Simulation summary

In the lab, AgInSe2 (I-42d) shows a volume of 27.27 Å³/atom (diffraction). DFT-PBEsol predicts that AgInSe2 (Fdd2, orthorhombic) has an average volume per atom of 27 Å³ per atom. DFT (r2SCAN) gives Fe2CoPt2Ni3 (Pmmm, orthorhombic) (ε_[100] = -2.25%, uniaxial) an electronic DOS in a window of about ±0.2 eV centered on the Fermi energy of 0.424 states/eV per atom, a spin polarisation near the Fermi level of -30.04 % and a maximum local spin moment of 3.209 μ_B. DFT-PBEsol gives CsGaTe2 (Ama2) (+1.5% shear strain between [100] and [001]) a calculated Eg^dir of 1.332 eV. Experimentally, CuO (tenorite, C2/c) has a density of 6.5 g/cm³. DFT (r2SCAN) gives CuO (R3m) an a-axis lattice constant of 3.118 Å, a c-axis lattice parameter of 23.84 Å, a D_calc of 5.921 g cm⁻³, a mean nearest-neighbour distance of 1.916 Å, a smallest first-neighbour distance of oxygen of 1.915 Å and a distance from oxygen to the furthest atom in its first coordination sphere of 1.947 Å. hybrid DFT (HSE06) predicts that ordered Na0.8Li0.2I (R-3m, rhombohedral) has a calculated energy band gap of 4.7 eV. DFT (r2SCAN) gives ordered Sr2Zn0.5Cd0.5 (P4/nmm, tetragonal) (remark: doubtful: it includes the strain energy of another functional's geometry) an enthalpy of formation of -0.2 eV per atom. In experiments on Kr (solid, Fm-3m), the band gap is 11.7 eV (from Wannier series limit, n=2 and 3 lines, optical exciton series). DD-r2SCANH predicts that Kr (Fm-3m, cubic) has a calculated energy band gap of 12.2 eV. vdW-DF2 predicts that ordered Mg0.5Cd0.25Zn0.25Se (I-42m, tetragonal) has a hole effective mass mh* harmonically averaged over directions of 0.320 m_e. DFT (r2SCAN) predicts that InSb (Cmcm, orthorhombic) (shear strain of +4.5% between the [010] and [100] directions) (remark: doubtful) has a strain-induced change in total energy of 4.447 meV/atom. DFT-PBEsol gives Cd2SeTe (P4/nmm) (+3% uniaxial strain along [100]) an average volume per atom of 25 Å³ per atom. DFT (r2SCAN) predicts that NbCo3NiAg (Cm, monoclinic) (Cm configuration, 33% heteroatomic pairs) has an electronic DOS in a window of about ±0.4 eV centered on the Fermi energy of 0.896 states/eV per atom, a spin polarisation near the Fermi level of -42.45 % and a maximum local spin moment of 1.797 μ_B. PET-MAD-S 1.6 (machine-learned potential) predicts that SiO2 (P2_1, monoclinic) (shear strain of +3% between the [100] and [010] directions) has a strain-induced change in total energy of 1.151 meV/atom and a tangential stress of 0.815 GPa.